DFT results

When Ag₂TiF₆ (space group P4₂/mnm) is calculated with r2SCAN meta-GGA, the computed lowest direct bandgap is 2.61 eV. We ran r2SCAN+U on CuCo₂F₉ (space group C2) and found that its computed lowest direct bandgap is 1.46 eV. When proustite Ag₃AsS₃ is calculated with r2SCAN meta-GGA, the computed lowest direct bandgap is 1.87 eV. Experimentally, it has a smallest direct gap of 2.17 eV (optical absorption). When La₄O₄SeS₂ (space group Amm2) is calculated with r2SCAN meta-GGA, the computed lowest direct bandgap is 2.54 eV. We ran r2SCAN+U on inverse spinel Co₂TiO₄ (space group Imma) and found that its computed lowest direct bandgap is 1.45 eV. When CsVO₃ (space group Pbcm) is calculated with r2SCAN meta-GGA, the computed lowest direct bandgap is 3.50 eV. We ran r2SCAN meta-GGA on LiEu(SO₄)₂ (space group P4̄n2) and found that its computed lowest direct bandgap is 0.70 eV. When ordered Ba₀.₅Ca₀.₅As (space group P6̄m2) is calculated with r2SCAN+rVV10, the computed lowest direct bandgap is 0.74 eV. We ran r2SCAN meta-GGA on Sr₆Ru₃O₁₄ (space group P3) and found that its computed lowest direct bandgap is 0.14 eV. When rock-salt MnS is calculated with r2SCAN meta-GGA, the computed lowest direct bandgap is 2.15 eV. When Gd3NbO7 (space group P-1) is calculated with r2SCAN meta-GGA, the computed lowest direct bandgap is 3.17 eV. We ran r2SCAN meta-GGA on BaSc2(SeO3)4 (space group P-1) and found that its computed lowest direct bandgap is 4.57 eV. When Mo₃Se₄S₂ (space group P3m1) is calculated with r2SCAN+rVV10, the computed lowest direct bandgap is 0.72 eV. We ran r2SCAN+U on Sr₂AlWO₆ (space group I4/mmm) and found that its computed lowest direct bandgap is 1.16 eV and its computed E_gap with SO coupling is 1.13 eV. When KInO (space group C2/m) is calculated with r2SCAN+rVV10, the computed lowest direct bandgap is 1.22 eV. When RbNa2SmI6 (space group R3) is calculated with r2SCAN+rVV10 (remark: 4f levels left out), the computed lowest direct bandgap is 3.81 eV, the computed E_gap with SO coupling is 3.43 eV and the computed smallest same-k valence-to-conduction gap with SOC is 3.48 eV. We ran r2SCAN+rVV10 on Sb2S3 (space group C2/m) and found that its computed lowest direct bandgap is 1.23 eV and its computed E_gap with SO coupling is 1.19 eV. Measurements on Sb2S3 (Pnma) find a smallest direct gap of 1.72 eV (single crystal, optical absorption) and a band gap of 1.62 eV. When Ag₃Fe(AsO₄)₂ (space group C2/m) is calculated with r2SCAN+U, the computed lowest direct bandgap is 1.45 eV. When GeSi₂S₆ (space group C2/c) is calculated with r2SCAN meta-GGA, the computed lowest direct bandgap is 2.06 eV. When Nb₂Te₃O₁₁ (space group P2₁2₁2) is calculated with r2SCAN meta-GGA, the computed lowest direct bandgap is 3.03 eV and the computed E_gap with SO coupling is 3.01 eV. When RbPrTe₄ (space group P4/nbm) is calculated with r2SCAN+rVV10 (remark: 4f levels left out), the computed lowest direct bandgap is 1.19 eV, the computed E_gap with SO coupling is 0.42 eV and the computed smallest same-k valence-to-conduction gap with SOC is 1.13 eV. When ZnSnAsP (space group R3m) is calculated with r2SCAN meta-GGA, the computed lowest direct bandgap is 0.24 eV and the computed E_gap with SO coupling is 0.21 eV. We ran r2SCAN meta-GGA on YBi₂O₄I (space group P4/mmm) and found that its computed lowest direct bandgap is 2.23 eV and its computed E_gap with SO coupling is 1.34 eV. When Gd₂Hf₂O₅S₂ (space group I4/mmm) is calculated with r2SCAN meta-GGA, the computed lowest direct bandgap is 2.65 eV and the computed E_gap with SO coupling is 2.59 eV. When LuCuO₂ (space group R3̄m) is calculated with r2SCAN meta-GGA, the computed lowest direct bandgap is 2.98 eV. We ran r2SCAN+rVV10 on BaGa2Se4 (space group Cccm) and found that its computed lowest direct bandgap is 2.31 eV. We ran r2SCAN meta-GGA on KBiP2S6 (space group P21) and found that its computed lowest direct bandgap is 2.59 eV and its computed E_gap with SO coupling is 1.83 eV. In the lab, KBiP2S6 (P21) shows a band gap of 2.3 eV (powder, 295 K, UV-vis diffuse reflectance) and an optical gap of 2.3 eV (give or take 0.1, at room temperature, by diffuse reflectance, on a powder). When CsCrP₂S₇ (space group C2) is calculated with r2SCAN meta-GGA, the computed lowest direct bandgap is 2.20 eV. When RbAu(SO₄)₂ (space group P1̄) is calculated with r2SCAN meta-GGA, the computed lowest direct bandgap is 2.36 eV and the computed E_gap with SO coupling is 2.27 eV. When La2Si2O7 (space group P21/c) is calculated with r2SCAN meta-GGA, the computed lowest direct bandgap is 5.24 eV. When Rh2O3(III)-type In₂O₃ is calculated with r2SCAN meta-GGA, the computed lowest direct bandgap is 1.70 eV. In the lab, In2O3 (bixbyite, Ia-3) shows a band gap of 2.9 eV. When La₂NiMnO₆ (space group P2₁/c) is calculated with r2SCAN+U, the computed lowest direct bandgap is 2.36 eV.